HSE06@PBE run on ordered Ge0.75Si0.25O2 (P2/m, No. 10), biaxial ε_∥ = +2.4%, (010) plane finished: theoretical band gap = 3.73 eV
DFT-LDA run on Ta2Nb2AsBi3 (C2, No. 5), biaxial ε_∥ = +2%, (001) plane finished: density of states within about 0.2 eV of the Fermi level = 0.299 states/eV per atom, mean in-plane stress, positive in tension = 5.690 GPa
DFT-LDA run on NbWS4, two-dimensional structure, uniaxially strained in-plane by +1%, normal to a shortest lattice vector finished: density of states within about 0.2 eV of the Fermi level = 0.458 states/eV per atom
GGA-PBE run on PdAuSn8 (C222, No. 21), biaxial ε_∥ = +2%, (001) plane (remark: doubtful) finished: energy relative to the unstrained cell = 4.825 meV/atom
GGA-PBEsol run on HfWO5 (Cm), +0.5% biaxial strain in the (100) plane finished: lattice constant a = 13.15 Å, lattice constant b = 3.854 Å, lattice constant c = 3.923 Å, density = 7.388 g/cm³, mean distance to the nearest neighbour = 1.891 Å, shortest distance from W to its first shell of neighbours = 1.778 Å
non-SCC DFTB (tight binding) run on beta-Si3N4 (P63/m), -0.5% uniaxial strain along [0001] finished: volume = 10.4 Å³ per atom [expt.: unstrained Si3N4 (P63/m): volume 10.40 Å³/atom (295 K, diffraction)]
DFT-LDA run on ordered PtGe0.5Si0.5 (P21/m, No. 11) finished: density of states within about 0.2 eV of the Fermi level = 0.265 states/eV per atom
DFT-LDA run on TiP (P63/mmc, No. 194) finished: net moment = 0.00 μB per atom
GGA-PBE run on Pb2ZrSnO6 (I4mm, No. 107) finished: density = 8.211 g/cm³, mean distance to the nearest neighbour = 2.163 Å, lattice constant a = 5.888 Å, lattice constant c = 8.403 Å, mean distance from the Sn site to its 5 nearest neighbours = 2.072 Å
GGA-PBE run on Ba4HgSnS6 (P-3m1, No. 164) finished: mean electron mass = 0.74 electron masses
BLYP run on Sn4ZnS5 (I4/mmm, No. 139) (remark: without LO-TO splitting) finished: top optical phonon = 334 cm⁻¹
GGA-PBE run on ordered Hf0.25Zr0.25Ti0.5O2 (Cm, No. 8) (remark: doubtful) finished: hole mass (harmonic mean over directions) = 4.773 m_e
PET-MAD-S 1.6 (machine-learned potential) run on SrPd2AsP (I4mm, No. 107) finished: bulk modulus = 84 GPa
GGA-PBE run on ordered In0.5Al0.5Bi (R-3m, No. 166), [0001] axis strained uniaxially by +3% finished: volume = 29.3 Å³ per atom
PET-OMat-S+D3(BJ) (machine-learned potential) run on ordered Sn0.125Si0.875C (Cm, No. 8) finished: elastic Debye temperature = 956.9 K
GGA-PBE run on YSc2In3N6 (Cm, No. 8), biaxial ε_∥ = +2.4%, (001) plane finished: lattice constant a = 17.43 Å, lattice constant b = 3.408 Å, lattice constant c = 5.696 Å, density = 6.386 g/cm³, mean distance to the nearest neighbour = 2.273 Å, shortest distance from In to its first shell of neighbours = 2.257 Å
PET-MAD-S 1.6+D3(BJ) (machine-learned potential) run on orthorhombic BaTiO3 finished: volume = 12.8 Å³ per atom [expt.: volume 12.87 Å³/atom (diffraction)]
HSE06@PBE run on GaAlO3 (R-3, No. 148), under 3 GPa finished: theoretical band gap = 6.02 eV [expt.: GaAlO3 (alloy, R-3c): band gap 6.45 eV (film, XPS energy-loss onset)]
GGA-PBEsol run on TiGeSi2N4O2 (P1, No. 1), [010] axis strained uniaxially by -2.4% finished: energy relative to the unstrained cell = 3.918 meV/atom, uniaxial stress, positive in tension = -3.760 GPa
GGA-PBE run on HfTaNb2C4 (Cmmm, No. 65), under 4.5 GPa finished: theoretical band gap = 0.00 eV
MACE-MPA-0 (machine-learned potential) run on Ga3AlN2As2 (Cmm2), +0.5% biaxial strain in the (001) plane (remark: doubtful: it relaxed to a cell whose proportions differ from the given one's by over 8%) finished: energy relative to the unstrained cell = 0.215 meV/atom, mean in-plane stress, positive in tension = 0.407 GPa
DFT-LDA run on Y2CdSe4 (Fd-3m, No. 227) finished: lattice constant a = 11.48 Å, density = 5.324 g/cm³, mean distance to the nearest neighbour = 2.660 Å, shortest distance from Y to its first shell of neighbours = 2.804 Å, longest distance from Y to its first shell of neighbours = 2.804 Å [expt.: a = 11.65 Å (spinel)]
vdW-DF-cx run on CoPdGe2 (P21, No. 4) finished: theoretical band gap = 0.00 eV
LAK run on CoFe (Cmmm, No. 65) (remark: doubtful: it includes the strain energy of another functional's geometry) finished: energy relative to the CuPt type structure = -183.6 meV/atom
MACE-MPA-0 (machine-learned potential) run on Sc2TaVO8 (I-4, No. 82), (001) biaxial strain, ε_∥ = -3%, ε_⊥ = 0 finished: energy relative to the unstrained cell = 29.83 meV/atom, mean in-plane stress, positive in tension = -15.31 GPa
r2SCAN meta-GGA run on BaSn2PAs (P4mm) finished: density = 4.649 g/cm³, mean distance to the nearest neighbour = 2.799 Å, lattice constant a = 5.192 Å, lattice constant c = 6.369 Å, mean distance from the Sn site to its 8 nearest neighbours = 3.230 Å
optB86b-vdW run on ScMn6Sn6 (P6/mmm, No. 191), ferromagnetically ordered finished: net moment = 0.98 μB per atom
MACE-MPA-0 (machine-learned potential) run on SrGdCuO4 (I4mm) finished: shear modulus (Hill average) = 61.52 GPa, Young's modulus (Hill average) = 160.0 GPa, elastic constant C11 = 216.8 GPa, elastic constant C12 = 56.63 GPa, elastic constant C13 = 112.5 GPa, elastic constant C33 = 219.1 GPa
GGA-PBE run on Ga3LuO6 (R3, No. 146) (remark: doubtful) finished: hole mass (harmonic mean over directions) = 2.658 m_e
EAM (force field) run on CoNi3 (R-3m, No. 166), biaxial ε_∥ = -1.5%, (0001) plane finished: volume = 10.8 Å³ per atom
MACE-MPA-0+D3(BJ) (machine-learned potential) run on ZrTiS2Se2 (P3m1), -1.5% biaxial strain in the (0001) plane finished: lowest optical phonon at the zone centre (negative if imaginary) = 31.45 cm⁻¹
DFT-LDA run on HfZr2Ti3N6 (P3m1, No. 156) (remark: doubtful: it includes the strain energy of another functional's geometry) finished: energy of formation = -2.13 eV per atom